First-principles data

With rSCAN, we obtain for MoAl2 (space group P6/mmm) (remark: doubtful) an average band velocity magnitude at EF of 4.109 10⁵ m/s.
With DFT-PBEsol, we obtain for AlGa₂P₂Sb (space group Cm) an average volume per atom of 22.7 Å3/atom.
Calculations on cubic ZrN with PET-OMat-S (machine-learned potential) (remark: without LO-TO splitting) yield a highest optical phonon frequency at Γ of 462 cm⁻¹.
Calculations on AuAg2Sn (space group P-6m2) with MACE-MPA-0 (machine-learned potential) yield a formation enthalpy of 0.04 eV per atom.
Calculations on antiperovskite CdNi₃N with AM05 yield an average volume per atom of 10.9 Å3/atom. In experiments on CdNi3N (Pm-3m), the volume is 11.40 Å³/atom (diffraction).
Calculations on HfZrCO (space group P4/mmm) with DFT-PBE yield a formation enthalpy of -1.68 eV per atom.
Calculations on ordered Sn₀.₂₅Si₀.₇₅ (space group P4̄m2) (-1.6% [100] uniaxial strain) with PW91 yield an average volume per atom of 23.6 Å3/atom.
With DFT-PBEsol, we obtain for alpha-Sn (under 4 GPa) a compression modulus of 61 GPa. In the lab, Sn (α (diamond cubic), Fd-3m) at ambient pressure shows a bulk modulus of 42.6 GPa.